trigonal Na2HfF6 (space group P-31m)
functional: HSE
theoretical band gap: 9.74 eV

hexagonal NaCa2N (space group P6_3/mmc)
functional: DFT-LDA
volume: 24.7 Å³/atom

milotaite (PdSbSe)
functional: r²SCAN
volume: 21.7 Å³/atom
observed: volume = 21.08 Å³/atom (diffraction)

kyawthuite (BiSbO4) (space group C2/c)
functional: HSE
theoretical least direct gap: 4.41 eV

orthorhombic SnO (space group Cmce)
functional: G0W0 with spin-orbit coupling
theoretical band gap: 2.33 eV
observed: SnO (P4/nmm): band gap = 0.7 eV

MgIr2Ga (space group Fm-3m)
functional: GGA-PBEsol
phonon-limited resistivity at 300 K along the best direction: 2.90 μΩ cm
ratio of the highest to the lowest resistivity by direction: 1.00
phonon-limited resistivity at 77 K by Ziman's formula: 0.52 μΩ cm
rise of the phonon-limited resistivity with temperature at 300 K: 0.36 % per K
Drude lifetime of the electrons at 300 K: 35.7 fs
plasma energy in PBEsol: 6.88 eV

cubic CsCaLuF6 (space group F-43m)
functional: r²SCAN
volume: 19.1 Å³/atom

rhombohedral GaGeSe (space group R-3m)
functional: r2SCAN+rVV10, averaged at 300 K
mean hole mass: 0.26 mₑ

cubic Mg3GeN (space group Pm-3m)
functional: r2SCAN with the coupling to phonons
Sommerfeld coefficient γ in r2SCAN: 12.67 mJ/(mol K²)

trigonal K2Al2Sb2O7 (space group P-3m1)
functional: r²SCAN
electron effective mass: 0.73 m_e

rock-salt NbC (space group Fm-3m)
functional: GGA-PBEsol
formation energy: -0.62 eV/atom
observed: formation enthalpy = -134.9 kJ/mol (298 K)

cubic elpasolite Cs2NaYF6
functional: HSE
electronic permittivity: 2.14
lowest optical vibration at Γ: 65 cm⁻¹
highest vibration at Γ, with the longitudinal shift: 463 cm⁻¹

orthorhombic NaPd3Si2 (space group Imma)
functional: GGA-PBEsol
volume: 16.2 Å³/atom

tetragonal HfNbCN (space group P4/mmm)
functional: GGA-PBE
formation energy: -1.08 eV/atom

monoclinic KNaAs2H4 (space group C2/c)
functional: r2SCAN+rVV10
density: 2.48 g/cm³
energy above competing phases: 31 meV/atom
cohesive energy: 2.44 eV/atom

cubic Hf4CN3 (space group Pm-3m)
functional: r²SCAN
ratio of the second-greatest to the greatest of the three principal plasma energies: 1

tetragonal Ag2InS2I (space group I-4m2)
functional: r2SCAN+rVV10
formation energy: -0.43 eV/atom

monoclinic Li2Ni2MnO5 (space group C2/m)
functional: r2SCAN+U
largest atomic moment: 2.74 μB
magnetisation: 0.00 T
lead of parallel spins over the best other order: -43 meV per magnetic atom

hexagonal Ti3AlB4 (space group P-6m2)
functional: r²SCAN
theoretical band gap: 0.00 eV

Rb2BaTa2O7 (space group I4/mmm)
functional: r²SCAN
volume: 15.4 Å³/atom

trigonal Hf2Zr2C3Cl2 (space group P-3m1)
functional: r2SCAN+rVV10
density: 7.66 g/cm³
energy above competing phases: 22 meV/atom
cohesive energy: 7.15 eV/atom
states at Fermi level: 0.16 per eV per atom

LuRh7 (space group Fm-3m), wavelength: 633, thickness: 10
functional: PBEsol, for the best-conducting or the mean polarisation
energy of the lowest plasmon for the best-conducting or the mean polarisation: 10.23 eV

monoclinic NbOBr2 (space group C2), gap: HSE06, wavelength: 589, thickness: 500
functional: r2SCAN+rVV10 with independent particles and HSE06's gap
electronic permittivity by independent particles: 5.64

tetragonal KCo2P2 (space group I4/mmm)
functional: phonons alone in r2SCAN, at 300 K
mean free path of electrons at 300 K in r2SCAN: 13.3 nm

trigonal Na2PtBr6 (space group P-3)
functional: r2SCAN+rVV10
density: 4.49 g/cm³
cohesive energy: 2.90 eV/atom

monoclinic Li2SO4·H2O (space group P2_1)
functional: r2SCAN, of the electrons alone, at long wavelengths
refractive index: 1.481
birefringence: 0.031
observed: refractive index = 1.477 (powder, at 589 nm, middle principal value, grain immersion in white light), size of the birefringence = 0.024 (single crystal, at 1064 nm)

wurtzite-derived Zn3MoN4
functional: r²SCAN
volume: 12.1 Å³/atom
observed: volume = 12.33 Å³/atom (295 K, diffraction)

cubic Na3TeF (space group Pm-3m)
functional: r²SCAN
density: 3.52 g/cm³
energy above competing phases: -1 meV/atom
cohesive energy: 3.13 eV/atom

orthorhombic KNaAu (space group Pnma)
functional: r²SCAN
formation energy: -0.24 eV/atom

rhombohedral W2Te3O15 (space group R-3c)
functional: a learned potential, at 300 K with vibrations, on a structure that the potential relaxed and DFT didn't
volume at 300 K with vibrations by a learned potential: 11.73 Å³ per atom

tetragonal OsReO6 (space group P4/mmm)
functional: r²SCAN
formation energy: -1.43 eV/atom

monoclinic InTaO4
functional: r2SCAN+rVV10
density: 8.30 g/cm³
energy above competing phases: -62 meV/atom
cohesive energy: 6.41 eV/atom